Simulation summary

crystal; space group; case; expt.; method; result
Lu2 Ru3 Si5; Ibam; -; -; r2SCAN; density of Si p states at the Fermi level 0.041 per eV per atom of any kind
Fe3 Li2 O5; P1; element: Fe; -; r2SCAN; "range of the isomer shifts of ⁵⁷Fe's sites 0.36 mm/s; quadrupole splitting of ⁵⁷Fe 1.31 mm/s"
As2 Ba2 Co1 Mn2 O2; I4/mmm; -; -; r2SCAN; calculated band gap 0.51 eV
SrMg2Ge2; I4/mmm; -; -; r2SCAN; "density 4.00 g/cm³; cohesive energy 3.12 eV/atom; states at Fermi level 0.23 per eV per atom"
Ag2 Pb1 Te2; P-3m1; -; -; r2SCAN+rVV10; volume 28.1 Å³/atom
As2 Pt1 Rb2; Pnma; -; -; r2SCAN; net moment 0.00 μB/atom
Ag1 Co1 S2; R3m; -; -; HSE06; calculated least direct gap 2.15 eV
LiCrPO4; P21/m; -; -; r2SCAN+U+rVV10; energy of formation -2.40 eV/atom
MnHfO3; R3c; -; -; r2SCAN; net moment 0.00 μB/atom
Fe1 O3 Rh1; R-3; -; -; r2SCAN+rVV10; volume 10.3 Å³/atom
B3 Ni4; C2/c; -; density = 7.43 g/cm³ (monoclinic, theoretical density); PBE; "density 7.41 g/cm³; energy above competing phases -16 meV/atom; cohesive energy 5.68 eV/atom; states at Fermi level 0.43 per eV per atom"
As1 B2 Tc1 Ti4; I4/mcm; -; -; the RPA on formation and cohesion (on PBEsol's orbitals); cohesive energy by the RPA 5.65 eV per atom
C3 Ta5 W1; P31m; -; -; PBE; net moment 0.00 μB/atom
Y12Ni2Cu2Zn3; Immm; -; -; r2SCAN+rVV10; energy of formation -0.21 eV/atom
Au1 Ho1; Cmcm; -; -; PBE; "density 12.68 g/cm³; energy above competing phases -86 meV/atom; states at Fermi level 0.69 per eV per atom"
LiSi2BO6; I-4; -; -; DD-r2SCANH; calculated band gap 10.71 eV
Au1 I3 K1; P2_1/c; non-spin-polarized; -; r2SCAN+rVV10; "density 5.42 g/cm³; cohesive energy 2.55 eV/atom"
Li3LaCrN3; R-3; -; -; r2SCAN; volume 11.2 Å³/atom
Cs2 H6 In1 Na1; Fm-3m; -; -; r2SCANh; energy of formation -0.22 eV/atom
O6 Pd1 Sr1 Te1; P312; -; -; r2SCAN+rVV10; "density 5.54 g/cm³; energy above competing phases -59 meV/atom; cohesive energy 4.46 eV/atom"
Be1 Co1 Fe1 V1; R-3m; -; -; r2SCAN; "cohesive energy 4.65 eV/atom; states at Fermi level 0.015 per eV per atom"
dilead molybdate (Pb2MoO5); C2/m; compare: mixture; volume = 17.19 Å³/atom (293 K, diffraction), formation enthalpy = -1274 kJ/mol (298.15 K, solution calorimetry); PBEsol; "volume in PBEsol 17.26 Å³ per atom; formation energy in PBEsol -1.661 eV per atom"
Co1 O4 Pt3; C2/m; -; -; r2SCAN+U; energy of formation -0.72 eV/atom
C2 P1 Ta1 V2; P6_3/mmc; -; -; r2SCAN; net moment 0.00 μB/atom
Cs2AgCl4; P4/mmm; -; -; r2SCAN+rVV10; "density 3.30 g/cm³; energy above competing phases 75 meV/atom; cohesive energy 3.03 eV/atom"
F6 Fe1 K1 Pt1; F-43m; -; -; r2SCAN linear response; "magnon bandwidth by linear response 267 meV; Curie-Weiss temperature by linear response -448 K; spin-wave stiffness by linear response 923 meV Å²; mean-field Curie temperature by linear response 802 K"
tetragonal strontium molybdate; -; -; -; r2SCAN; calculated least direct gap 4.16 eV
Co2 O5 Sr2; Cc; -; Co2 O5 Sr2 (Ima2): volume = 13.36 Å³/atom (diffraction); r2SCAN; volume 13.4 Å³/atom
BaBi2O4; C2/m; -; -; PBEsol; energy of formation -1.67 eV/atom
sodium orthoplumbate (Na4PbO4); P-1; -; -; r2SCAN; energy of formation -1.43 eV/atom
TlBiP2S6; P21; -; volume = 23.81 Å³/atom (273 K, diffraction); r2SCAN; volume 25.0 Å³/atom
Ba1 F1 Sb1 Zn1; P4/nmm; -; -; r2SCAN+rVV10; bulk modulus 49 GPa